Calculated properties

r2SCAN0 predicts that alpha-trisodium hexafluoroaluminate has an atomic volume of 11.3 A^3/atom. As measured, it has a volume of 11.79 Å³/atom (295 K, diffraction).